## diantimony pentoxide (Sb₂O₅) (C2/c, no. 15)
r2SCAN meta-GGA results
a: 12.69 Å
unit cell dimension b: 4.802 Å
lattice parameter c: 5.450 Å
measured: a = 12.65, b = 4.78, c = 5.42 Å (powder, X-ray diffraction, on the paper's own axes)

## ordered In₀.₇₅Ga₀.₂₅Se₀.₇₅S₀.₂₅, sheet
r2SCAN meta-GGA results
remark: doubtful
electron affinity χ: 4.37 eV